HSE gives rhombohedral Al3BSb4 in #160 (at 1.5 GPa) (remark: doubtful) a theoretical electronic band gap of 0.25 eV. GGA-PBEsol predicts that trigonal CaIrLa in #156 (on the lattice of SrLaIr) has a theoretical electronic band gap of 0.00 eV. HSE gives orthorhombic HgMg2Te4Zn in #25 (+1.6% biaxial strain in the (100) plane, other dimensions held) a theoretical electronic band gap of 1.64 eV. MS0 predicts that tetragonal Mn2Nb3Pd in #123 has a theoretical electronic band gap of 0.00 eV. HSE predicts that hexagonal Ni2ScSi in #194 has a theoretical electronic band gap of 0.00 eV. r2SCAN+D3(BJ)-ATM predicts that cubic CuInSn in #216 has a theoretical electronic band gap of 0.00 eV. r²SCAN predicts that Sn5SSe3Te in R3m has a theoretical electronic band gap of 0.28 eV. r²SCAN predicts that BiGaSeTe2 in R-3m has a theoretical electronic band gap of 0.00 eV. TASK predicts that InSiTe3 in P-31m (+2.4% biaxial strain in the (0001) plane, other dimensions held) has a theoretical electronic band gap of 1.15 eV. HSE predicts that cubic Cu4RuTa in #216 has a theoretical electronic band gap of 0.00 eV. r²SCAN predicts that cubic NbO2Sc6Ta in #225 has a theoretical electronic band gap of 0.00 eV. HSE predicts that tetragonal IrTi5 in #123 has a theoretical electronic band gap of 0.00 eV. When Cu2S4SiSr (trigonal) is measured, the band gap is 3.4 eV. HISS predicts that tetragonal Cu2S4SiSr in #121 has a theoretical electronic band gap of 2.98 eV. HSE predicts that orthorhombic CaRhZn in #74 has a theoretical electronic band gap of 0.00 eV. HSE06+D3 predicts that GaCl in C2/m (+3.6% shear strain between [100] and [010]) has a theoretical electronic band gap of 1.32 eV. r2SCAN+rVV10 gives TiCd2 in P4/nmm (on the lattice of TiAg2) a theoretical electronic band gap of 0.00 eV. LDA predicts that MgCd2Cl6 in C2/m has a theoretical electronic band gap of 3.60 eV. LDA gives rhombohedral Br6In2KLu in #146 a theoretical electronic band gap of 3.29 eV. OFR2 gives Y2LuGaN in P4/mmm (on the lattice of Y2ScGaN) a theoretical electronic band gap of 0.00 eV. LDA+SOC gives cubic InSbSn in #216 (on the lattice of AgSnSb) a theoretical electronic band gap of 0.00 eV. AM05 predicts that rhombohedral CdHgSTe in #160 (on the lattice of HgZnSTe) has a theoretical electronic band gap of 0.00 eV. TASK predicts that Sr2AlNbO6 in Fm-3m (+1.5% uniaxial strain along [111]) has a theoretical electronic band gap of 3.89 eV. r²SCAN gives tetragonal As4In2SnZn in #121 a theoretical electronic band gap of 0.17 eV. HSE03 predicts that CsCl-type AlRh (-2% biaxial strain in the (110) plane) has a theoretical electronic band gap of 0.00 eV. MS0 predicts that trigonal CsLaSe2 in #164 (on the lattice of CsYSe2) has a theoretical electronic band gap of 2.46 eV. HISS gives CuPt-ordered InP0.5As0.5 a theoretical electronic band gap of 1.26 eV. As measured, As2LaPd2 (collapsed 122 structure) has a band gap of 0 eV (a metal, no gap). MS-PBEl gives orthorhombic As2LaPd2 in #69 a theoretical electronic band gap of 0.00 eV. DD-RSH-CAM gives rhombohedral Mg3Se2Te3Zn2 in #160 a theoretical electronic band gap of 2.41 eV. DD-r2SCANH predicts that InB4P4Sb in I-4 (on the lattice of GaB4P4Sb) has a theoretical electronic band gap of 1.60 eV. In the lab, unstrained Cu2S3Si (Cc) shows a band gap of 2.56 eV (powder). vdW-DF gives orthorhombic Cu2S3Si in #36 (-3% biaxial strain in the (001) plane) a theoretical electronic band gap of 1.04 eV. HSEsol gives KNaMg2Si4O10F2 in C2/m (-4.5% uniaxial strain along [100], other dimensions held) a theoretical electronic band gap of 7.31 eV. HSE predicts that monoclinic CdGaInSe2Te2 in #5 has a theoretical electronic band gap of 1.77 eV.